Q: What does r²SCAN+rVV10 give for the spinel MgIn2S4(1 0 0) surface?
A: The surface formation energy is 0.63 J/m².

Q: What does r²SCAN give for Ti5Ge3 (P63/mcm)?
A: The K_0 is 139 GPa.

Q: What does r²SCAN give for v_S^× in Sc5GeS5 (C2/m) (S-rich)?
A: The formation enthalpy is 4.49 eV.

Task: estimate the r²SCAN result for Ta3AlN (Cmcm).
Answer: lowest energy change on exchanging the positions of two dissimilar atoms 2.52 eV

Task: estimate the r²SCAN+U result for F_i in MnAl2O4 spinel (Fd-3m).
Answer: F–host binding energy for a single guest atom 0.22 eV, volume occupied by a single inserted F atom 5.3 Å^3 and change in the cell's net magnetic moment due to a single fluorine interstitial 1 μ_B

Q: What does r²SCAN give for Sc5BS4 (I4/m)?
A: The volume is 17.3 Å^3/atom.

Q: What does r²SCAN give for Ta6CN (P-31c)?
A: The formation enthalpy is -0.55 eV/atom.

Task: estimate the RPBE result for the Hf8C4N3(0 1 0) surface (C2/m) (remark: on the Hf2CN side of (010), with the saddle 0.33 eV below the gas).
Answer: RPBE energy barrier for dissociative chemisorption of H2O(g) 0.00 eV

Task: estimate the r²SCAN result for Cu2MoO4 (Fddd).
Answer: net magnetization 0.00 μ_B/atom

Task: estimate the r²SCAN+rVV10, against HSE06's band edges result for interstitial H in MgCdGe2As4 (I-4).
Answer: deepest defect energy level (above the VBM or below the CBM, whichever is closer) 0.21 eV, depth of the donor charge transition level from the CBM 0.21 eV, acceptor ionization energy ΔE_A from the valence band edge 0.91 eV and formation energy of H_i⁺ at the VBM 0.92 eV

Task: estimate the HSE result for Ag2VO2(PO4) (C2/m).
Answer: calculated band gap E_g 3.46 eV

Task: estimate the r²SCAN+U result for CuFeO(PO4) (Pnma).
Answer: mass density 4.40 g/cc and energy relative to the most stable decomposition products -12 meV atom⁻¹

Task: estimate the r²SCAN+rVV10 result for Ag16Sn7WTe16Se8 (Pm).
Answer: K_0 42 GPa

Q: What does r²SCAN+rVV10 give for the Rb2KGdI6(1 1 1) surface (C2) (remark: perhaps lowered by a distortion)?
A: The surface formation energy is 0.18 J/m².

Q: What does r²SCAN give for La8Ga2Ti2O19 (P-1)?
A: The shear modulus G is 50 GPa and the E-modulus is 131 GPa.

Q: What does r²SCAN give for the (20-21) surface of Sc2InN (P63/mmc)?
A: The surface formation energy is 1.30 J/m².

Task: estimate the r²SCAN result for the ThIr2Si2(1 0 5) surface (I4/mmm).
Answer: workfunction 3.71 eV

Task: estimate the r²SCAN result for ErZnGe (P6_3/mmc).
Answer: formation enthalpy -0.70 eV/atom

Task: estimate the r²SCAN result for Zr3WN6 (Iba2).
Answer: net magnetization 0.00 μ_B/atom

Q: What does r²SCAN+rVV10 give for BaCu2SnS4 (Ama2)?
A: The volume is 23.0 Å^3/atom.

Q: What does r²SCAN give for NiPd4Al (Cmmm)?
A: The formation enthalpy is -0.44 eV/atom.

Task: estimate the HSE06+D3 result for Ag2ZnSiTe4 (I-42m).
Answer: formation enthalpy -0.17 eV/atom

Task: estimate the r²SCAN result for Ti5GeSi2 (Cmcm).
Answer: formation enthalpy -0.79 eV/atom

As measured, TiSe2 (1T, normal state (1x1x1), P-3m1) has a band gap of 0.08 eV (300 K, ARPES).
Q: What does HSE give for TiSe2 (R-3m)?
A: The calculated band gap E_g is 0.00 eV.